Simulation summary

When wurtzite GaN (P63mc) (-2.25% biaxial strain in the (0001) plane) is calculated with HSE06@PBE, the theoretical direct band gap is 3.308 eV. Experiment gives unstrained GaN (wurtzite, P63mc) a band gap of 3.51 eV (2 K). We ran TPSS on rock-salt cadmium sulphide (Fm-3m) and found that its theoretical direct band gap is 1.766 eV. In the lab, CdS (P63mc) shows a band gap of 2.42 eV. When pyrite iron(II) disulfide is calculated with DFT-HSE06, the theoretical direct band gap is 1.859 eV. We ran PBE0@PBE on AlBaGeH (P3m1) (under uniaxial strain of +1.6% in the [0001] direction, other dimensions fixed) and found that its theoretical direct band gap is 2.149 eV. We ran GW (G0W0@PBE) on ordered In0.5Al0.5P (P-4m2) and found that its theoretical direct band gap is 2.453 eV. In experiments on In0.5Al0.5P (alloy, F-43m), the smallest direct gap is 2.61 eV (film, 6e+17 carriers per cm³, p-type cladding layer in laser structure, photoreflectance). When sphalerite-type cadmium selenide (+1% (001) biaxial strain, out-of-plane dimension fixed) is calculated with HSEsol, the theoretical direct band gap is 1.372 eV. As measured, unstrained CdSe (zincblende, F-43m) has a band gap of 1.7 eV (300 K). We ran DFT-r2SCAN on 3C-silicon carbide (F-43m) (ε_[110] = -2.4%, uniaxial) and found that its theoretical direct band gap is 4.829 eV. In experiments on unstrained SiC (cubic, F-43m), the smallest direct gap is 6.0 eV (300 K). When BaMg2Sb2 (P-3m1) (pressurized to 4.5 GPa) is calculated with LAK, the theoretical direct band gap is 1.960 eV. When Sr2Ge (distrontium germanide) (Pnma) is calculated with DFT-PBEsol, the theoretical direct band gap is 0.295 eV. When InGaN2 (P-4m2) (+2.4% uniaxial strain along [001], other dimensions held) is calculated with DFT-PBE, the theoretical direct band gap is 0.234 eV. In the lab, In0.5Ga0.5N (alloy, wurtzite, P63mc) shows a band gap of 1.75 eV (film, 295 K, optical absorption). When Li3Sb (lithium antimonide) (Fm-3m) is calculated with HSE06@PBE, the theoretical direct band gap is 3.044 eV. Measurements on Li3Sb (Fm-3m) find a smallest direct gap of 3.1 eV (film, optical). When InNaSe2 (R-3m) is calculated with GW (G0W0@PBE), the theoretical direct band gap is 2.166 eV. When AlInO3 (R3m) ((0001) in-plane biaxial strain of +2.4%) is calculated with DFT-r2SCAN, the theoretical direct band gap is 2.892 eV. We ran GW (G0W0@PBE) on CuAu-ordered Ga0.5Al0.5N ((001) in-plane biaxial strain of +1%) and found that its theoretical direct band gap is 4.246 eV. When MgSe3Zn2 (I-4m2) is calculated with PBE+D4, the theoretical direct band gap is 1.590 eV. When O4TeZn (P2/c) is calculated with HSE06@PBE, the theoretical direct band gap is 2.998 eV.